Computed values

- PbCoMn [P6_3/mmc, #194]: PET-OMat-S (machine-learned potential) V/N 16.0 A^3/atom
- Cd4TeSe3 [P-43m]: MACE-MPA-0 (machine-learned potential) V/N 31.8 A^3/atom
- Lu2Al2GeSi [Imm2], (100) surface, 7.9 Å film: RPBE+D3 (remark: doubtful: it includes the strain energy of another functional's geometry) E_surf 1.36 J m-2
- HgZnS2 [P-4m2, #115]: PBE (remark: doubtful: it includes the strain energy of another functional's geometry) excess enthalpy over a mechanical mixture of F-43m ZnS and F-43m HgS 22.98 meV per atom
- Bi4AsTe4Br [C2/m, #12]: PBE+D3(BJ) enthalpy of formation -0.23 eV/atom
- GeBiTe2 [R-3m, #166], neutral Bi vacancy (VBi), 28 atoms per supercell: LDA (remark: doubtful) density of states within about 0.4 eV of the Fermi energy 0.367 states/eV per atom
- VO2, (100) film, about 11 Å thick, with S for the outermost O: vdW-DF2 density of states within about 0.2 eV of the Fermi energy 0.420 states/eV per atom, spin polarisation in the vicinity of the Fermi level 89.39 %, max. atomic spin moment ms 1.275 μ_B
- NbScS2Se2 [P3m1, #156], Cl replacing Se (ClSe) (next to 3 Sc), x_Cl = 12.5%: PBE+D3(BJ) density of states within about 0.4 eV of the Fermi energy 0.613 states/eV per atom
- Sn2Ge2H, 2D slab, outermost H replaced by F: LDA mean distance to the closest neighbouring atom 2.268 Å, thickness excluding van der Waals radii 14.90 Å, distance from a substituted site to the nearest host atom in the film 1.900 Å
- TaScBa2O6 [P4/mmm, #123], N replacing O (NO) (next to 1 Ta), site fraction 1/24: PBE (remark: doubtful: the moment doesn't fit the electron count, so bands are partly filled on this k-mesh) net spin magnetization integrated over the cell 0.789 μ_B, max. atomic spin moment ms 0.308 μ_B
- nickel monosilicide (NiSi) [Pmmn, #59], neutral Si-on-Ni antisite (SiNi), Ni-rich case, periodic cell with 32 atoms: MACE-MPA-0 (machine-learned potential) (remark: doubtful: it relaxed to a cell whose proportions differ from the given one's by over 8%) defect formation energy 3.38 eV
- magnesium tin nitride (MgSnN2) [R3m, #160], (11-20) slab, 6.7 Å slab: LDA computed smallest direct gap 0.393 eV; vs experiment: bulk MgSnN2 (alloy, Fm-3m): band gap 2.3 eV
- GaInS2 [P3m1, #156]: PBE+D3(BJ) enthalpy of formation -0.64 eV/atom
- MoTiN2 [P-3m1, #164], (10-10) slab, 9.8 Å slab: revPBE computed band gap Eg 0.00 eV
- Mg2LaNi [Cmcm], (001) surface, 16.5 Å film: r2SCAN (remark: doubtful: it includes the strain energy of another functional's geometry) E_surf 0.98 J m-2
- alpha-molybdic oxide [Pnma, #62], 2D slab, 2-layer-thick film: GLLB-SC me* 0.68 m_0
- cesium hexaiodostannate(IV) (Cs2SnI6) [Fm-3m, #225], (111) slab, 13.9 Å slab: PBEsol (remark: doubtful: it includes the strain energy of another functional's geometry) E_surf 0.05 J m-2
- GST124 (GeSb2Te4) [R3m, #160]: r2SCAN+rVV10 computed largest spacing between adjacent energy levels near the Fermi level 0.318 eV, computed energy gap between occupied and unoccupied states 0.318 eV
- HfSnO4 [P21/m]: LAK computed band gap Eg 3.22 eV
- lithium hexafluorohafnate (Li2HfF6) [P-31m, #162], (10-10) slab, 17.2 Å slab: r2SCAN electron affinity (EA) 0.93 eV
- Ge5Si [P3m1, #156], P replacing Si (PSi) (site 2 of 2), site fraction 1/6: r2SCAN (remark: doubtful) net spin magnetization integrated over the cell 0.375 μ_B, max. atomic spin moment ms 0.035 μ_B
- ZrHf2S2Se4 [Cm, #8]: PBE0@PBE computed smallest direct gap 2.096 eV
- BiSbTe3 [R3m, #160], 2D slab, 1 monolayer: PBE+rVV10L (remark: doubtful: it includes the strain energy of another functional's geometry) enthalpy of formation -0.11 eV/atom
- GaIn2PAs2 [P3m1, #156]: PBEsol cell parameter a 4.152 Å, c 10.24 Å